Simulation summary

## Cr₂OSeBr₂ in #59, pressurized to 1 GPa
HISS results
calculated band gap: 1.60 eV

## In₃GaAl₃N₇ in #160
PBEsol results
electron effective mass: 0.12 m_e

## Cl in Cmce, at 1.5 GPa
rev-vdW-DF2 results
volume: 23.2 Å^3/atom
experiment: Cl (Cmce) at ambient pressure: volume 27.89 Å³/atom (55 K, diffraction)

## WSeTe in #8
MACE-MPA-0 (machine-learned potential) results
remark: doubtful: it includes the strain energy of another functional's geometry
total energy with respect to the C2/m-ordered phase: 20.80 meV/atom

## Sc₅Ge₃ in #193
PET-OMAD-S (machine-learned potential) results
volume: 19.5 Å^3/atom

## ZnGaSnBi₃ in #44
HSE06 results
density of states within about 0.2 eV of the Fermi energy: 0.068 states/eV per atom

## Ba₂SeH₂ in #139
r²SCAN results
volume: 24.3 Å^3/atom

## CuGeAsSe in R3m
HSE06 results
remark: doubtful: it includes the strain energy of another functional's geometry
ΔHf: -0.23 eV per atom

## Ta3SiC in Cmcm
HSE06 results
volume: 14.1 Å^3/atom

## LaZn₂GaAl in #44, under biaxial strain of +1% in the (001) plane
r²SCAN results
lattice constant a: 4.286 Å
unit cell dimension b: 4.303 Å
lattice parameter c: 10.73 Å
crystal density: 6.148 g/cm3
average nearest-neighbour interatomic distance: 2.670 Å
d_min(Al–first shell): 2.559 Å

## Nb₆MoRu in #139, [110]–[001] shear strain: +1.2%
r²SCAN results
density of states within about 0.2 eV of the Fermi energy: 0.619 states/eV per atom
strain energy Es: 0.449 meV/atom
tangential stress: 0.773 GPa

## TaTiSi3C5 in Cm, +2% uniaxial strain along [001]
PET-OMAD-S (machine-learned potential) results
volume: 11.7 Å^3/atom

## AuCl₃ in #14
GW (G0W0@r2SCAN) results
calculated minimum direct band gap: 3.716 eV

## ordered PbI₁.₅Br₀.₅ in #164, in the Ba₂I₃Br lattice
MN12-SX results
calculated band gap: 2.00 eV

## Rb₂KAg₃Sb₂ in #166
PET-OMat-S (machine-learned potential) results
remark: without LO-TO splitting
top zone-centre optical mode: 186 cm^-1

## Gd₄SnPTe₂ in #74, ordered, space group C2/m, 62% unlike pairs
HSE06 results
remark: doubtful: it includes the strain energy of another functional's geometry
ΔHf: -1.36 eV per atom

## MnN in #139, under biaxial strain of -1% in the (100) plane
r²SCAN results
volume: 9.0 Å^3/atom

## Mg₂InBi₅ in #139
PET-OMat-S (machine-learned potential) results
remark: doubtful: it relaxed to a cell whose proportions differ from the given one's by over 8%
ΔHf: 0.04 eV per atom

## TaNbPt14 in P-1
HSE12s results
density of states within about 0.4 eV of the Fermi energy: 0.548 states/eV per atom

## C₂₈H₁₄Cl₂N₄ in #2
vdW-DF2 results
volume: 11.2 Å^3/atom
experiment: volume 11.19 Å³/atom (274 K, diffraction)

## Sc₃FeO₆ in #148
HLE17 results
remark: not the ground state
calculated band gap: 1.55 eV

## WTeO₆ in #191
PET-OMat-S (machine-learned potential) results
lowest optical phonon frequency at Γ (imaginary shown as negative): -101.1 cm^-1

## Fe₃Mo in #223, in the CrFe₃ lattice
MS-B86bl results
remark: doubtful
density of states within about 0.2 eV of the Fermi energy: 0.373 states/eV per atom
spin polarisation of the electronic states near the Fermi level: -43.55 %
largest local magnetic moment (spin contribution): 2.112 Bohr magnetons

## Y2SeO6 in I-42m
r²SCAN results
lattice constant a: 4.033 Å
lattice parameter c: 14.94 Å
crystal density: 4.822 g/cm3
average nearest-neighbour interatomic distance: 1.919 Å
d_min(Y–first shell): 2.267 Å
distance from yttrium to the furthest atom in its first coordination sphere: 2.299 Å

## ordered PbS₀.₅Te₀.₅ in #38
LDA results
calculated minimum direct band gap: 0.523 eV

## Cs₃H₂F in #65
rSCAN results
hole effective mass (harmonic mean over directions): 0.683 m_e

## NbNi₆Si in #123
PET-OMat-S (machine-learned potential) results
ΔHf: -0.34 eV per atom

## HfZrMo₂Si₂ in #31
r²SCAN results
ΔHf: -0.75 eV per atom

## TiRu4Al3 in Cmcm
PBEsol results
remark: doubtful: it relaxed to a cell whose proportions differ from the given one's by over 8%
volume: 13.5 Å^3/atom

## Hf₄Pt₃Co in #6
rMS-RPBEl results
ΔHf: -0.98 eV per atom

## NaBa₄Ta₃O₁₂ in #229, [110]–[001] shear strain: +3%
HSE06 results
calculated minimum direct band gap: 4.562 eV
strain energy Es: 3.284 meV/atom
tangential stress: 2.477 GPa

## Ag₂MgSiSeTe₃ in #8
r²SCAN results
θD from elastic constants: 182.3 K